Calculated properties

## Ga7AsSb6 (I-4m2, #119), same cell size and shape as In7AsSb6
HSE results
computed band gap: 0.00 eV

## YIrH6 (R-3m, #166)
HSE results
computed band gap: 2.84 eV

## GaSeBr7 (Pc, #7), uniaxially strained by +1% along [100]
LDA results
computed band gap: 2.00 eV

## Hg2Al2SeTe3 (C2, #5)
PBEsol+D3 results
computed band gap: 0.00 eV

## TiSiO4 (I41/a), +1.5% uniaxial strain along [110]
QSGW results
computed band gap: 5.09 eV

## Sr3NiO4 (Pm-3m, #221), same cell size and shape as Sr3PbO4
LC-ωPBE results
computed band gap: 7.12 eV

## Fe5Co6Ga (Cmmm, #65)
HSEsol results
computed band gap: 0.00 eV

## antimony pentachloride (SbCl5) (P21/c, #14)
HISS results
computed band gap: 3.61 eV

## USn (R-3m, #166), uniaxially strained by +1.6% along [0001]
HSE results
remark: doubtful: it relaxed to a cell whose proportions differ from the given one's by over 8%
computed band gap: 0.00 eV

## C6H11NO5 (P1), at 2 GPa
HSE06+D3 results
computed band gap: 6.49 eV

## Au5Zn3 (P4/mmm, #123), at p = 20 GPa
optPBE-vdW results
computed band gap: 0.00 eV

## L21 NbCo2Al, uniaxially strained by -1.5% along [001]
r²SCAN results
computed band gap: 0.00 eV

## CoPd2NiGe8 (C2, #5)
LDA results
computed band gap: 0.00 eV

## Ta3Nb4Fe (P4/mmm, #123), ferromagnetic
mBEEF results
computed band gap: 0.00 eV

## calcium orthogermanate (Ca2GeO4) (Ama2, #40)
HLE16 results
computed band gap: 5.15 eV

## orthorhombic lanthanum titanium trioxide, +2.25% shear deformation between [010] and [001]
PBEsol+DMFT results
computed band gap: 0.00 eV
expt.: unstrained LaTiO3 (orthorhombic perovskite, Pbnm, Pnma): band gap 0.2 eV

## calcium plumbate (Ca2PbO4) (I4/mmm, #139), same cell size and shape as Ca2ZrO4
HSE results
computed band gap: 2.83 eV
expt.: unstrained Ca2PbO4 (orthorhombic, Pbam): band gap 2.94 eV (powder)

## V6CrMn (Cmmm), at 5 GPa
r²SCAN results
computed band gap: 0.00 eV

## Lu2C (R-3m), on the lattice of Y2C
vdW-DF-cx+U results
computed band gap: 0.00 eV

## Ga7AlTe3Se5 (P3m1, #156)
MN15 results
computed band gap: 2.40 eV

## A15 niobium-germanium, (111) biaxial strain, ε = -1.5%
MS2 results
computed band gap: 0.00 eV
expt.: unstrained Nb3Ge (A15, Pm-3n): band gap 0 eV (a metal, no gap)

## neon (Ne) (Im-3m, #229), +3% biaxial (001) strain at constant perpendicular cell length
HSE06+D3 results
computed band gap: 14.58 eV
expt.: unstrained Ne (solid, Fm-3m): band gap 21.5 eV (4.2 K, exciton absorption series limit)

## Na4CdAs2 (R-3m, #166), +2.4% biaxial (0001) strain at constant perpendicular cell length
HSE results
computed band gap: 0.97 eV

## Mg2BeCd3Te6 (P3m1)
HSE results
computed band gap: 1.97 eV

## InGa3S4 (R3m), at 2 GPa
MS0 results
computed band gap: 1.70 eV

## lanthanum zirconate (La2Zr2O7) (Fd-3m, #227), (001) biaxial strain, ε = -2%
HSE results
computed band gap: 5.56 eV

## SnGe5N8 (F-43m), on the lattice of SnSi5N8
GGA-PBEsol results
computed band gap: 2.68 eV

## VBr2Cl (Ama2), on the lattice of TiBr2Cl
r²SCAN results
computed band gap: 0.00 eV

## Hf6InBi (Pm-3, #200), same cell size and shape as Ti6InBi
HSE12s results
computed band gap: 0.00 eV

## face-centered cubic argon
DD-r²SCANH results
computed band gap: 14.28 eV
expt.: band gap 14.2 eV (exciton series limit in absorption and reflection)

## 413 MAX phase Ti4AlN3, +5.4% shear deformation between [1-100] and [11-20]
HSE results
computed band gap: 0.00 eV
expt.: unstrained Ti4AlN3 (P63/mmc): band gap 0 eV (a metal, no gap)

## MgAl2Se4 (Ima2), Ima2 order
B1WC results
computed band gap: 2.48 eV